Simulation summary

At the DFT-PBEsol level, rhombohedral Cd6MgS7 in R3m shows a D_calc of 4.489 g/cm^3, a mean distance to the closest neighbouring atom of 2.505 Å, a cell length a of 4.103 Å, a cell parameter along the c axis of 70.25 Å and a ⟨d⟩ from the Mg site to its 4 NNs of 2.468 Å.
At the DFT-r2SCAN level, CuAu-I-type MnPd ((001) in-plane biaxial strain of -0.5%) shows a cell length a of 2.877 Å, a cell parameter along the c axis of 3.582 Å, a D_calc of 9.036 g/cm^3, a mean distance to the closest neighbouring atom of 2.711 Å, a minimum distance from Pd to its nearest neighbors of 2.711 Å and a longest Pd bond length in the first coordination shell of 2.877 Å. When unstrained MnPd (P4/mmm) is measured, a = 2.877, c = 3.585 Å (diffraction).
At the DFT-HSE06 level, beta-MgAgSb in P4/nmm shows a mean atomic volume of 22.3 Å^3/atom. As measured, MgAgSb (I-4c2) has a volume of 22.27 Å³/atom (diffraction).
At the DFT-r2SCAN level, tetragonal Be2CdHgSe4 in I-4 shows an E_f of -0.70 eV atom⁻¹.
According to DFT-PBEsol, Mg2CdZnO4 in R3m (+3% uniaxial strain along [0001]) has a computed minimum direct band gap of 1.275 eV.
At the HSEsol level, tetragonal MgTeO4 in I-4 (using the MgSeO4 cell parameters) shows a computed minimum direct band gap of 5.192 eV.
At the WC level, AuIn5 in P4/mmm shows a density of states within about 0.2 eV of the Fermi energy of 0.475 states/eV per atom.
According to SOGGA, cubic CaLiScIn in F-43m has a density of states within about 0.2 eV of the Fermi energy of 0.726 states/eV per atom, an average vF of 3.075 10⁵ m/s, a modulus of rigidity (Hill average) of 28.70 GPa, an aggregate Young's modulus Y (VRH) of 70.57 GPa, an elastic stiffness coefficient c11 of 65.63 GPa and an elastic stiffness coefficient c12 of 32.39 GPa.
At the GFN1-xTB (tight binding) level, NbPtS3Se in P3m1 (remark: doubtful: it relaxed to a cell whose proportions differ from the given one's by over 8%; without LO-TO splitting) shows a highest Γ-point phonon frequency of 304 cm⁻¹.
At the DD-RSH-CAM level, orthorhombic ZrSnO4 in Cmmm shows a computed bandgap energy of 5.26 eV.
According to DFT-PBEsol, Y2Ir2Cd in Immm has a bulk modulus B0 of 119 GPa.
According to DFT-PBEsol, tetragonal SrRuIrAs2 in I-4m2 (using the BaRuIrAs2 cell parameters) has a c-axis resistivity scaling figure of merit (ρ0λ) of 25.50 10⁻¹⁶ Ω m².
At the DFT (LDA) level, monoclinic AgGaSSe in C2/m (remark: doubtful: it includes the strain energy of another functional's geometry) shows an E_f of -0.15 eV atom⁻¹.
According to DFT (LDA), Mg2Ni3Si Laves phase has an E_f of -0.52 eV atom⁻¹.
According to DFT-HSE06, trigonal Ga6P5Sb in P3m1 has a computed minimum direct band gap of 0.281 eV.
At the DFT-HSE06 level, trigonal GeSc4STe6 in P-3m1 (remark: doubtful: it includes the strain energy of another functional's geometry) shows an E_f of -1.22 eV atom⁻¹.
At the DFT-r2SCAN level, Si5C in Imm2 (at 6 GPa) shows a mean atomic volume of 15.6 Å^3/atom.
According to DFT-r2SCAN, monoclinic diantimony pentaselenide (Sb2Se5) in C2/c (remark: without LO-TO splitting) has a highest Γ-point phonon frequency of 262 cm⁻¹.
At the r2SCAN+D4+SOC level, orthorhombic In4BSb5 in Imm2 (+1% biaxial strain parallel to (001), zero out-of-plane strain) shows a density of states within about 0.2 eV of the Fermi energy of 0.039 states/eV per atom, a strain-induced change in total energy of 2.087 meV per atom and an average in-plane normal stress (+ tensile, − compressive) of 1.067 GPa.
According to DFT-PBEsol, rhombohedral Cd5STe4 in R3m (+0.8% strain applied along the [1-100] axis) has a wavenumber of the lowest-lying optical phonon at the Brillouin zone centre (negative if imaginary) of 20.79 cm⁻¹.
According to AM05, rhombohedral CaPtAuIn in R3m has a mean atomic volume of 21.4 Å^3/atom.
According to rVV10, monoclinic Sn4SeTe7 in Cm (using the Mo4SeTe7 cell parameters) has a density of states within about 0.4 eV of the Fermi energy of 0.592 states/eV per atom.
At the DFT-HSE06 level, ScAg2Ga in P4/mmm shows a mean atomic volume of 18.9 Å^3/atom.
At the SCAN level, scheelite-type CaMoO4 in I41/a shows a mean atomic volume of 12.9 Å^3/atom. In the lab, it shows a volume of 12.99 Å³/atom (298 K, diffraction).